crystal  symmetry  system  measured  method  result
wurtzite CdS  -  S-site Bi, site fraction 1/18  -  PBE+D3(BJ)  total magnetic moment per cell 0.999 μB; highest spin magnetic moment among all atomic sites 0.451 μB
C54 TiSi2  Fddd  -  formation enthalpy -170 kJ/mol (give or take 0.029, by high-temperature calorimetry)  DFT (PBEsol)  formation enthalpy -0.7 eV per atom
In<sub>2</sub>Ga<sub>2</sub>AsP<sub>3</sub>  Pm  -  -  PET-OMat-S (machine-learned potential)  formation enthalpy -0.3 eV per atom
Nb2CSb MAX phase  P63/mmc  -  a = 3.329, c = 13.21 Å (powder, X-ray diffraction)  r2SCAN meta-GGA  lattice constant a 3.385 angstrom; cell length c 12.87 angstrom; mass per unit volume 8.310 g/cm^3; mean NN distance 2.400 angstrom; shortest interatomic distance 2.236 angstrom
Ti<sub>3</sub>Co<sub>2</sub>NiSi<sub>3</sub>  Amm2  -  -  DFT (PBE)  density of states within about 0.2 eV of the Fermi energy 0.747 states/eV per atom
Si<sub>3</sub>C<sub>2</sub>Ge  C2  (100) slab, 10.2 Å thick film  -  DFT-LDA  calculated minimum direct energy gap 0.208 eV
SiO<sub>2</sub>  I4/mcm  neutral vacant O site, 24-atom supercell, Si-rich conditions  -  rev-vdW-DF2  defect formation energy 1.7 eV
Cd<sub>2</sub>SSe  P3m1  (11-20) slab, 8.4 Å thick film  -  HSE06@PBE  calculated minimum direct energy gap 2.595 eV
Li5TiP3  P-1  -  -  HSE06 hybrid DFT  calculated maximum bandgap in the neighbourhood of the Fermi energy 1.325 eV; calculated gap between the highest occupied and lowest unoccupied levels 1.325 eV
Cu2Sb-type MnAlGe  P4/nmm  (001) surface, 11.7 Å film  -  DFT-LDA  total magnetic moment per atom 0.7 μB/atom
Y<sub>2</sub>TaNbO<sub>8</sub>  P2  -  -  DFT (PBEsol)  effective mass of electrons 3.06 m_0
Ti<sub>6</sub>Ir<sub>7</sub>Al<sub>16</sub>  Fm-3m  neutral Ti-on-Ir antisite defect (site 2 of 2), 29 atoms per supercell  -  r2SCAN meta-GGA  density of states within about 0.4 eV of the Fermi energy 0.539 states/eV per atom